formula; space group; system; experimental value; theory; remark; result
RhAg4; P-1, #2; on the lattice of CoAg4; -; PBEsol; -; electronic DOS in a window of about ±0.4 eV centered on the Fermi energy 0.552 states/eV per atom
Cd4S2SeTe; Pm; -; -; r2SCAN; -; V/N 28.7 Å^3/atom
ordered Cd0.5Hg0.5S; P3m1, #156; -; -; CHGNet 0.3.0 (machine-learned potential); -; V/N 26.6 Å^3/atom
HfCu3; P63/mmc; -; -; PBEsol; -; electronic DOS in a window of about ±0.4 eV centered on the Fermi energy 0.801 states/eV per atom
Ta4SnSe10; R3m; +2.4% biaxial strain in the (0001) plane, other dimensions held; -; PBE+D3(BJ); doubtful; electronic DOS in a window of about ±0.4 eV centered on the Fermi energy 0.628 states/eV per atom
wurtzite BAs; -; -; BAs (F-43m): volume = 13.63 Å³/atom (diffraction); LDA; -; V/N 13.3 Å^3/atom
rock-salt YAs; Fm-3m; -; volume = 24.21 Å³/atom (diffraction); PBEsol; -; V/N 23.7 Å^3/atom
LiLu4AlS8; F-43m, #216; -; -; PET-OMat-S (machine-learned potential); -; V/N 22.8 Å^3/atom
BaPbHfZrO6; I-4, #82; -; -; r2SCAN; -; calculated bandgap 3.83 eV
CsNdNi4As4; C2/m, #12; -; -; PBEsol; -; magnetic moment 0.36 μB per atom
Sc2Al2C2Sn; R3m, #160; -; -; SevenNet-0 (machine-learned potential); -; heat of formation -0.15 eV atom⁻¹
Mg2PtPd; Fm-3m, #225; +1% uniaxial strain along [111], other dimensions held; -; r2SCAN; -; "electronic DOS in a window of about ±0.2 eV centered on the Fermi energy 0.348 states/eV per atom; mean magnitude of the group velocity on the Fermi surface 8.124 10⁵ m/s; energy relative to the unstrained structure 1.015 meV/atom; uniaxial stress (tension positive) 2.123 GPa"
rutile (TiO2); -; -; band gap = 3.1 eV (rutile, bulk); PBE; -; calculated bandgap 1.88 eV
Sc3AlN4; R-3m; -; -; r2SCAN; -; calculated smallest valence-to-conduction band gap at the same k-point 1.916 eV
ordered In0.25Ga0.75S; P3m1, #156; -; -; PBE+D3(BJ); -; directionally averaged hole effective mass (harmonic mean) 0.353 m0
Al2S3; P-3m1, #164; -; -; PBE+D3(BJ); -; V/N 18.1 Å^3/atom